First-principles data

CaAgAsO4 (I-4)
functional: MACE-MPA-0 (machine-learned potential)
average volume per atom: 19.0 Å³ per atom

Cs2ScAlTe4 (C2)
functional: HSE06
theoretical electronic band gap: 2.85 eV

ordered CsSr0.5Ca0.5I3 (Fm-3m)
functional: PBEsol
electron band mass: 0.31 mₑ

Hf2ZrLiN (P4/mmm)
functional: r2SCAN
theoretical electronic band gap: 0.00 eV

ordered CdS0.75Te0.25 (Amm2)
functional: r2SCAN+D3(BJ)+SOC
average volume per atom: 27.2 Å³ per atom

FeNi3B2 (Fmm2)
functional: PET-OMat-S (machine-learned potential)
remark: not the ground state; without LO-TO splitting
ω_max(Γ): 492 cm⁻¹

BeZnHgTe3 (Cc)
functional: PBEsol
remark: without LO-TO splitting
ω_max(Γ): 454 cm⁻¹

MgCd2Zn3S6 (P3m1)
functional: HSE06
formation energy from the elements: -0.95 eV per atom

CuTiP2 (P4/nmm)
functional: PBEsol
remark: without LO-TO splitting
ω_max(Γ): 370 cm⁻¹

ordered Mg3In0.5Al0.5 (Amm2)
functional: HSE06
formation energy from the elements: -0.01 eV per atom

chalcopyrite AgAlSe2 (I-42d), +1% uniaxial strain along [100]
functional: TASK
theoretical electronic band gap: 2.78 eV
experiment: unstrained AgAlSe2 (I-42d): band gap 2.7 eV (powder, diffuse reflectance)

CsRbPdH4 (Pmmm)
functional: SevenNet-l3i5 (machine-learned potential)
average volume per atom: 24.0 Å³ per atom